Crystal	Space group	System	Method	Remark	Result	experiment
ScBiFe₂O₆	R3, rhombohedral	neutral bismuth-on-scandium antisite, 40-atom host supercell	DFT (PBE)	-	total magnetization of the cell 0.000 μ_B; max. atomic spin moment m_s 3.708 μ_B	-
α-Pb3V2O8	C2	Bi substituting for Pb (8-fold site), 1 in 6	DFT (r2SCAN)	doubtful: it includes the strain energy of another functional's geometry	energy of substitution 1.9 eV	-
SnSi4C5	P3m1	neutral C vacancy (site 3 of 5), 30-atom cell	BLYP	doubtful: the moment doesn't fit the electron count, so bands are partly filled on this k-mesh	total magnetization of the cell 0.719 μ_B; max. atomic spin moment m_s 0.109 μ_B	-
B2 MgAg	-	(110) facet, d_slab = 11.6 Å	PBEsol+D3	-	DOS near E_F (about ±0.2 eV) 0.343 states/eV per atom	-
ordered Zr₀.₅Ti₀.₅Si	Pmn2₁, orthorhombic	(010) facet, d_slab = 20.1 Å	DFT (LDA)	-	work function 2.9 eV	-
CuPt-ordered In2AsSb	R3m	(11-20) surface, 8.9 Å film	RPBE	-	surface energy γ 0.3 J m⁻²	-
Li5TiP3	P-1	neutral Li interstitial, 36-atom cell	DFT (PBE)	-	largest displacement of a host atom 0.150 Å	-
Sb₃O₇F	Cmmm, orthorhombic	-	DFT (r2SCAN)	-	DOS near E_F (about ±0.4 eV) 0.044 states/eV per atom	-
fluorite-type PtSn2	Fm-3m	(111) surface, 3.8 Å film	DFT (LDA)	-	work function 4.3 eV	-
hcp Sc	P63/mmc	-	PET-OMat-S (machine-learned potential)	-	V/N 25 A^3/atom	volume = 25.00 Å³/atom (diffraction)
Al₄PAsSb₂	R3m, rhombohedral	neutral arsenic-on-phosphorus antisite, 32-atom supercell, elemental reference states	PBE+D3	doubtful: it includes the strain energy of another functional's geometry	ΔE_f 0.0 eV	-
Na6MnCl8	Fm-3m	neutral Na vacancy, 30-atom cell, from the pure elements	DFT (PBE)	doubtful: it includes the strain energy of another functional's geometry	ΔE_f 3.5 eV	-
MnNbAs₂	-	(101̄0) surface slab, thickness ~9 Å, Sn replacing the outermost As atoms	DFT (PBEsol)	-	work function 4.6 eV	-
Cu2InAlO4	P-3m1	(10-10) surface, 13.3 Å film	DFT (r2SCAN)	-	conduction band minimum below the vacuum level 4.2 eV	-
SnSi7	P3m1	Ga substituting for Si (site 1 of 7), 1 in 28	DFT (PBE)	-	DOS near E_F (about ±0.4 eV) 0.089 states/eV per atom	-
Ga₂NAs	P3m1, trigonal	(112̄0) facet, d_slab = 3.6 Å	DFT (PBEsol)	-	ionisation energy 5.3 eV	-
In₂AlAs₃	I4̄m2, tetragonal	silicon-for-arsenic substitution (next to 2 Al and 2 In), 1/15 substitution	DFT (PBEsol)	-	energy of substitution 1.7 eV	-
HfO2	P-3m1	-	PBE+D3(BJ)	-	V/N 14 A^3/atom	HfO2 (P21/c): volume = 11.53 Å³/atom (diffraction)
TiSi₂	C2/c, monoclinic	germanium-for-silicon substitution (12-fold site), 1/20 substitution	DFT (LDA)	doubtful: it includes the strain energy of another functional's geometry	energy of substitution 0.3 eV	-
WMo2Si6	C222	(001) surface, 6.6 Å film	DFT (PBE)	-	work function 4.2 eV	-
FeCoPtNi	Pmmm, orthorhombic	aluminum-for-nickel substitution, 12.5% Al doping	DFT (PBEsol)	-	DOS near E_F (about ±0.4 eV) 0.860 states/eV per atom; spin polarization near E_F -41.13 %; total magnetization of the cell 42.93 μ_B; max. atomic spin moment m_s 2.841 μ_B	-
cubic Li₃Sb	-	(110) facet, d_slab = 9.3 Å	optB88-vdW	-	ionisation energy 4.0 eV	Li3Sb (α, Na3As type, P63/mmc): ionisation energy = 3.9 eV (photoemissive threshold)
ZnSe	I-4m2	In substituting for Zn, under -1% of biaxial strain in the (001) plane, 12.5% In	DFT (PBE)	-	unit-cell parameter a 4.012 Å; unit-cell parameter c 6.033 Å; mean distance between the dopant and its 4 nearest neighbours 2.670 Å; volumetric strain based on volume per atom 4.125 %	-
Na₂CoGaO₄	C2/m, monoclinic	(010) facet, d_slab = 4.4 Å	SevenNet-l3i5 (machine-learned potential)	-	surface energy γ 0.8 J m⁻²	-
Cu₂SnBi	P6̄m2, hexagonal	neutral bismuth-on-tin antisite, 32-atom supercell, elemental reference states	SCAN	doubtful: it includes the strain energy of another functional's geometry	ΔE_f 0.3 eV	-
hexagonal CuS	-	-	PBEsol+D3	-	DOS near E_F (about ±0.4 eV) 0.295 states/eV per atom	-
MgGeSi2O6	R3	sheet, 1 layer	rev-vdW-DF2	doubtful	harmonic mean of the directional hole effective masses 8.486 mₑ	-
Hf₂Au	-	(110) surface slab, thickness ~9 Å, Zn replacing the outermost Au atoms	DFT (r2SCAN)	-	calculated band gap 0.0 eV	-
Li₂GaAlO₄	C2/m, monoclinic	(010) facet, d_slab = 5.7 Å	PBE+D3	-	calculated band gap 3.1 eV	-
NbVO₅	Pmn2₁, orthorhombic	(100) facet, d_slab = 7.4 Å	DFT (PBE)	-	surface energy γ 0.4 J m⁻²	-
CoNiAs₂	Pnnm, orthorhombic	(001) facet, d_slab = 7.2 Å	DFT (LDA)	-	work function 5.2 eV	-
ordered Sn₀.₅Ge₀.₅Se	P2₁/m, monoclinic	free-standing 2D crystal, number of layers: 2	DFT (LDA)	-	calculated band gap 0.6 eV	-